Within rev-vdW-DF2, h-boron nitride (P63/mmc) (+1.5% uniaxial deformation along [1-100]) is found to have a V/N of 9.1 A^3/atom. Measurements on unstrained BN (P63/mmc) find a volume of 9.04 Å³/atom (diffraction).

Within PET-OMat-S (machine-learned potential), Co8GeSi3 (Pm) is found to have an E_f of -0.38 eV/atom.

BaSrAs4O12 (P2/m) was studied in PBE, where its electron band mass equals 0.46 m_e.

Within PBEsol, nickel gallate (I4/mmm) is found to have a net magnetization of 0.05 Bohr magnetons per atom.

Within PBE, Hf3GeO8 (P2/m) (pressurized to 3 GPa) is found to have an electron band mass of 0.54 m_e.

AlB2-type ThAl2 (+2.4% uniaxial deformation along [0001]) was studied in r2SCAN+rVV10, where its V/N equals 23.6 A^3/atom. In experiments on unstrained ThAl2 (P6/mmm), the volume is 23.13 Å³/atom (diffraction).

PtSb2 (P-3m1) was studied in optB86b-vdW (remark: doubtful: it includes the strain energy of another functional's geometry), where its E_f equals -0.31 eV/atom. Experimentally, PtSb2 (Pa-3) has a formation enthalpy of -159.6 kJ/mol (powder, high-temperature direct synthesis calorimetry).

Sn2SSe2Te (P3m1) was studied in PBEsol, where its average DOS within approximately ±0.2 eV of the Fermi level equals 0.555 states/eV per atom.

In4Al2P3As3 (Cm) was studied in PET-OMat-S (machine-learned potential), where its V/N equals 25.8 A^3/atom.

Within PBEsol, CrVO4-type iron phosphate (remark: not the ground state) is found to have a net magnetization of 0.79 Bohr magnetons per atom.

RuCoNiSi6 (P3m1) (under biaxial strain of +2% in the (0001) plane) was studied in PBEsol, where its average DOS within approximately ±0.2 eV of the Fermi level equals 0.371 states/eV per atom, its E_strain equals 8.731 meV atom⁻¹ and its average in-plane normal stress (+ tensile, − compressive) equals 5.189 GPa.

Within PET-OMat-S (machine-learned potential), PbSi5C6 (P3m1) is found to have a bulk modulus B of 173 GPa.

Cu2ZnSnSe4 (I-42m) (+1.6% uniaxial strain along [100]) was studied in r2SCAN, where its V/N equals 23.2 A^3/atom. Experiment gives unstrained Cu2ZnSnSe4 (I-42m) a volume of 22.93 Å³/atom (diffraction).

Co3Pd (P-3m1) (-1.5% uniaxial strain along [0001]) was studied in PBEsol (remark: doubtful), where its average DOS within approximately ±0.4 eV of the Fermi level equals 1.057 states/eV per atom and its spin polarisation in the vicinity of the Fermi level equals -57.32 %.

Within PBEsol+D3(BJ), Li4GeCO6 (C2) is found to have a calculated Eg of 4.23 eV.

cubic strontium titanate (starting from the Pm-3m structure) was studied in GW (G0W0@PBE), where its calculated Eg equals 3.38 eV. In the lab, it shows a band gap of 3.2 eV (bulk).